First-principles data

| Crystal | Space group | Case | Method | Remark | Result | measured |
|---|---|---|---|---|---|---|
| CsCdTlCl6 (cesium cadmium thallium chloride) | P312, no. 149 | - | DFT (PBEsol) | - | volume 34 Å³ per atom | - |
| AsIn2N | P1, no. 1 | neutral missing As atom (site 1 of 3), 24-atom supercell, referenced to the pure elements | SOGGA11 | doubtful: it includes the strain energy of another functional's geometry | defect formation energy 1.0 eV | - |
| ScTlGeCl6 | P312 | (11-20) surface, 13.4 Å film | DFT (PBEsol) | - | calculated smallest direct gap 3.089 eV | - |
| Hf3TiS8 | R-3m | sheet, 2 layers | r2SCAN+D3(BJ) | - | ionization potential 6.6 eV | - |
| Fr2HgF6 | Fm-3m | neutral Fr vacancy, 36-atom cell | DFT (PBEsol) | doubtful: the average over energy may be far from the value at the Fermi level itself, and can even change the other way | density of states within about 0.4 eV of the Fermi level 0.633 states/eV per atom | - |
| IrPTe | Pmn21, no. 31 | (010) slab, 19.6 Å thick layer | SOGGA | - | work function 4.7 eV | - |
| Ti-In-Bi compound Ti5InBi2 | C2/c, no. 15 | neutral antisite In on the Bi sublattice, 32-atom supercell, referenced to the pure elements | SevenNet-0 (machine-learned potential) | - | defect formation energy 0.1 eV | - |
| SrEuAu2Zn4Ge2 | Amm2 | - | MACE-MPA-0 (machine-learned potential) | - | bulk modulus 65 GPa | - |
| ordered Hg0.75Zn0.25Se | I-42m, no. 121 | (100) slab, 15.0 Å thick layer | HSE06 hybrid DFT | - | ionization potential 6.6 eV | - |
| Mo-Al compound MoAl5 | R-3c, no. 167 | Ni replacing Al (next to 9 Al and 3 Mo), substituted fraction x = 1/40 | r2SCAN meta-GGA | doubtful | substitution energy -0.2 eV | - |
| Pb4Se2SnTe3 | C2/m, no. 12 | - | HSE06 hybrid DFT | doubtful | hole mass (harmonic mean over directions) 0.110 m_e | - |
| Ta2CrS6 (tantalum chromium sulfide) | C2/m, no. 12 | - | PBEsol+DMFT | - | largest lasting moment of a d shell in the paramagnet 2.691 μB; largest instantaneous moment of a d shell 3.027 μB | - |
| Ir-Rh-In compound IrRh2In4 | R-3m, no. 166 | (10-11) slab, 3.8 Å thick layer | HSE06 hybrid DFT | - | work function 3.6 eV | - |
| O3SiZn | Ibam, no. 72 | Bi replacing Si, substituted fraction x = 1/8 | r2SCAN+rVV10 | - | substitution energy 7.3 eV | - |
| NbI5 (niobium iodide) | P21/c, no. 14 | Se replacing I (site 2 of 5), substituted fraction x = 1/20 | rev-vdW-DF2 | doubtful: it includes the strain energy of another functional's geometry | substitution energy 1.2 eV | - |
| V-Ni-Ga compound VNi2Ga | Fm-3m, no. 225 | - | r2SCAN meta-GGA | - | volume 12 Å³ per atom | volume 12.23 Å³/atom (diffraction) |
| rhombohedral B2Mo | - | Hf replacing Mo, substituted fraction x = 1/8 | r2SCAN+SOC | doubtful: it includes the strain energy of another functional's geometry | substitution energy -0.8 eV | - |
| TaNb3P8 | P1 | - | DFT (PBEsol) | - | energy of formation -0.8 eV per atom | - |
| La2Ir2Au | P2/m | - | rVV10 | - | density of states within about 0.4 eV of the Fermi level 0.648 states/eV per atom | - |
| Fe-Pd-Ni compound FePd2Ni6 | C2/m, no. 12 | - | DFT (PBEsol) | - | net moment 0.8 μB per atom | - |
| Cl5Fr2OTa | I4mm, no. 107 | (100) slab, 7.1 Å thick layer | DFT (PBEsol) | - | electron affinity 3.8 eV | - |
| Ag2AsMn2S6 | C2/m, no. 12 | (110) slab, 15.2 Å thick layer | DFT-LDA | not the ground state; doubtful: it includes the strain energy of another functional's geometry | surface energy 0.5 J/m² | - |
| ordered ScTi3As1.5P0.5 | Amm2, no. 38 | - | r2SCAN meta-GGA | - | density of states within about 0.4 eV of the Fermi level 0.753 states/eV per atom; energy of mixing from ScTi3As2 and ScTi3P2 in the I4mm structure 6.607 meV/atom | - |
| SnZnSe2 (tin zinc selenide) | Pmmn, no. 59 | neutral missing Se atom (4-fold site), 32-atom supercell, referenced to the pure elements | MACE-MPA-0 (machine-learned potential) | - | defect formation energy 2.5 eV | - |
| NdCuGa3 | I4mm | - | SOGGA | doubtful: it includes the strain energy of another functional's geometry | energy of formation -0.5 eV per atom | - |
| CsLiCdSe2 (cesium lithium cadmium selenide) | I-4m2, no. 119 | - | HSE12s | - | calculated band gap 2.8 eV | - |
| AlAsN2Ti4 | P-6m2, no. 187 | neutral antisite Al on the Ti sublattice (site 1 of 2), 32-atom supercell, referenced to the pure elements | PET-OMat-S (machine-learned potential) | - | defect formation energy 2.4 eV | - |
| LaSc3Lu4S12 | Pm | - | r2SCAN meta-GGA | - | energy of formation -2.2 eV per atom | - |
| LaPt3Al2 | Cmcm | - | optB88-vdW | - | density of states within about 0.4 eV of the Fermi level 0.447 states/eV per atom | - |
| Ca-Y-Cu compound CaY2Cu6 | P6/mmm, no. 191 | (10-10) slab, 12.5 Å thick layer | HSE06 hybrid DFT | - | calculated band gap 0.0 eV | - |
| Mn-Pt-Zn compound MnPt4Zn3 | Pmmm, no. 47 | - | PBEsol+DMFT | - | largest lasting moment of a d shell in the paramagnet 3.950 μB; largest instantaneous moment of a d shell 4.046 μB | - |
| Al2GeO5 | Pnnm | - | DFT (PBEsol) | - | volume 11 Å³ per atom | - |